## alpha-Mg, at 6 GPa
PBEsol results
resistivity from phonons at 300 K (in the basal plane): 3.131 μΩ cm
resistivity from phonons at 300 K (along c): 2.787 μΩ cm
electron-phonon coupling constant λ: 0.181
electrons' mean free path at 300 K: 33.51 nm
measured: Mg (P63/mmc) at ambient pressure: resistivity = 3.94 μΩ cm (single crystal, along c, 300 K), electron–phonon coupling constant = 0.35; Mg (hcp, P63/mmc) at ambient pressure: resistivity = 4.55 μΩ cm (single crystal, in the basal plane, 293 K)

## Mo [Im-3m], +2% uniaxial strain along [111]
PBEsol results
resistivity from phonons at 300 K (in the basal plane): 5.475 μΩ cm
resistivity from phonons at 300 K (along c): 5.476 μΩ cm
electron-phonon coupling constant λ: 0.437
electrons' mean free path at 300 K: 12.39 nm
measured: unstrained Mo (Im-3m): resistivity = 5 μΩ cm, resistivity = 5.2 μΩ cm (293 K); unstrained Mo (bcc, Im-3m): electron–phonon coupling constant = 0.41

## AlB2-type MgB2 [P6/mmm]
r2SCAN results
resistivity from phonons at 300 K (in the basal plane): 6.637 μΩ cm
resistivity from phonons at 300 K (along c): 6.189 μΩ cm
electron-phonon coupling constant λ: 0.683
electrons' mean free path at 300 K: 18.51 nm
measured: resistivity = 10 μΩ cm (AlB2 type, 300 K, clean sample), resistivity = 16 μΩ cm (single crystal, 270 K, approximate), electron–phonon coupling constant = 0.9 (by McMillan's formula, from measured Tc and average phonon energy, mu* = 0.1 assumed)

## Ti2CGe MAX phase [P63/mmc], +3% biaxial strain in the (0001) plane
PBEsol results
resistivity from phonons at 300 K (in the basal plane): 17.42 μΩ cm
resistivity from phonons at 300 K (along c): 24.86 μΩ cm
electron-phonon coupling constant λ: 0.362
electrons' mean free path at 300 K: 7.217 nm
measured: unstrained Ti2CGe (211 MAX phase, P63/mmc): resistivity = 30 μΩ cm (300 K)

## rock-salt LaS [No. 225], -2.4% biaxial strain in the (001) plane
PBEsol results
remark: doubtful
resistivity from phonons at 300 K (in the basal plane): 11.96 μΩ cm
resistivity from phonons at 300 K (along c): 14.79 μΩ cm
electron-phonon coupling constant λ: 0.364
measured: unstrained LaS (Fm-3m): resistivity = 25 μΩ cm (295 K)

## hexagonal CaCu5 [No. 191]
PBEsol results
resistivity from phonons at 300 K (in the basal plane): 7.153 μΩ cm
resistivity from phonons at 300 K (along c): 3.979 μΩ cm
electron-phonon coupling constant λ: 0.200
electrons' mean free path at 300 K: 17.06 nm

## face-centered tetragonal In, at 1.5 GPa
r2SCAN results
remark: doubtful
resistivity from phonons at 300 K (in the basal plane): 8.899 μΩ cm
resistivity from phonons at 300 K (along c): 8.938 μΩ cm
electron-phonon coupling constant λ: 1.080
electrons' mean free path at 300 K: 8.370 nm
measured: In (I4/mmm) at ambient pressure: resistivity = 8.33 μΩ cm (in the basal plane, 298 K), electron–phonon coupling constant = 0.805 (inversion of superconducting tunnelling spectra); In (tetragonal, I4/mmm) at ambient pressure: resistivity = 8 μΩ cm (single crystal, along c, 298 K)

## CsCl-type AlCo, -0.5% biaxial strain in the (001) plane
PBEsol results
resistivity from phonons at 300 K (in the basal plane): 3.792 μΩ cm
resistivity from phonons at 300 K (along c): 3.687 μΩ cm
electron-phonon coupling constant λ: 0.064
electrons' mean free path at 300 K: 64.40 nm
measured: unstrained AlCo (Pm-3m): resistivity = 14 μΩ cm (295 K)